DFT results

formula & symmetry & system & functional & remark & result & experimental value \\
\hline
rhombohedral Pb$_{2}$SSe & R$\bar{3}$m & (11$\bar{2}$0) surface plane, film 6.5 angstroms in thickness & DFT (PBE) & - & surface energy 0.52 J/m2 & - \\
SnGeSeTe & P4mm & (110) surface, 5.9 Å film & DFT (PBEsol) & - & ionization energy 4.22 eV & - \\
SnSi2C3 & Imm2 & - & DFT (PBE) & - & lattice constant a 3.241 Å; lattice constant b 9.766 Å; lattice constant c 4.621 Å; density 4.789 g/cm³; mean distance to the nearest neighbour 1.934 Å; shortest distance between two atoms 1.884 Å & - \\
tetragonal NiCoSi$_{4}$ & P4/mmm & neutral Si antisite on the Ni site, relative to the pure elements, supercell of 24 atoms & MACE-MPA-0 (machine-learned potential) & - & defect formation energy 2.88 eV & - \\
purple plague (AuAl$_{2}$) & Fm$\bar{3}$m & Zn substitutional on Au, 1 of 8 replaced & DFT (PBEsol) & - & lattice constant a 5.987 Å; mean distance from the doped site to its 8 nearest neighbours 2.586 Å; change in volume per atom -0.645 % & - \\
TiTaAl4 & Amm2 & (010) surface, 3.9 Å film & r2SCAN+SOC & - & work function 4.18 eV & - \\
rhombohedral CdSiAs$_{2}$ & R3m & - & DFT (PBEsol) & - & lattice constant a 4.099 Å; lattice constant c 20.28 Å; density 4.902 g/cm³; mean distance to the nearest neighbour 2.411 Å; shortest distance between two atoms 2.287 Å & CdSiAs2 (chalcopyrite, I-42d): density = 5.12 g/cm³ (X-ray density, X-ray diffraction) \\
orthorhombic SnSi$_{2}$Ge$_{3}$ & Imm2 & neutral Ge vacancy (next to 2 Ge and 2 Si), relative to the pure elements, supercell of 30 atoms & DFT (PBEsol) & doubtful: it includes the strain energy of another functional's geometry & defect formation energy 3.00 eV & - \\
orthorhombic ZnSn$_{2}$MgO$_{4}$ & Cmmm & - & r2SCAN+rVV10 & doubtful: it includes the strain energy of another functional's geometry & energy of mixing from Mg3ZnO4 and Sn3ZnO4 in the Cmmm structure 208.5 meV/atom & - \\
ZrSe$_{2}$ & - & P substitutional on Se in a sheet, 12.5% P doping & DFT (PBEsol) & - & work function 5.93 eV & - \\
tetragonal CdRb$_{2}$Cl$_{4}$ & I4/mmm & (100) surface plane, film 13.0 angstroms in thickness & DFT (PBE) & - & ionization energy 6.26 eV & - \\
MgGeN2 & P3m1 & (11-20) surface, 4.8 Å film & HSE06@PBE & - & theoretical band gap 1.96 eV & MgGeN2 (Pna21): band gap = 4.28 eV (film, optical transmittance) \\